First-principles data

Q: What does HSEsol give for RuCo2IrRh2Al6 [Pmm2] (Pmm2 order with 17% unlike pairs)?
A: The calculated band gap is 0.0 eV.

Q: What does ωB97X give for Mg2CuGaSe4 [Aem2]?
A: The calculated band gap is 6.3 eV.

Q: What does GW (G₀W₀@PBE) give for cubic Cs₂SnF₆ (cesium tin fluoride) [Fm3̄m]?
A: The calculated band gap is 9.6 eV.

Q: What does r2SCAN+rVV10 give for FeRh2Al [P4/mmm] (on the lattice of FeRh2In)?
A: The calculated band gap is 0.0 eV.

Task: estimate the DD-r2SCANH result for monoclinic LiAs₃O₈ [C2/m] (+1.5% isotropic strain within the (001) plane).
Answer: calculated band gap 4.1 eV

Task: estimate the PBEsol0 result for trigonal Hf₂Zr₂SSe₇ [P3m1] (-1.5% isotropic strain within the (0001) plane).
Answer: calculated band gap 1.4 eV

Q: What does DFT (PBEsol) give for hexagonal Zr₃O (zirconium oxide) [P6₃22] (+3% isotropic strain within the (112̄0) plane)?
A: The calculated band gap is 0.0 eV.

Task: estimate the hybrid DFT (HSE06) result for KMg4PAs2 [P4/mmm].
Answer: calculated band gap 1.8 eV

Task: estimate the hybrid DFT (HSE06) result for orthorhombic Zr₃AlN (zirconium aluminum nitride) [Cmcm] (+0.8% isotropic strain within the (010) plane).
Answer: calculated band gap 0.0 eV

Q: What does hybrid DFT (HSE06) give for delafossite InAgO₂ [R3̄m]?
A: The calculated band gap is 1.6 eV.
In the lab, InAgO2 (R-3m) shows an optical gap of 2.1 eV (from a Tauc plot, at an unstated temperature, by diffuse reflectance, on a powder).

Q: What does DFT (PBEsol) give for orthorhombic Cd₂SnGeAs₄ [Aem2]?
A: The calculated band gap is 0.0 eV.

Q: What does DD-r2SCANH give for triclinic C₄H₆N₄O₃S₂ [P1̄]?
A: The calculated band gap is 6.1 eV.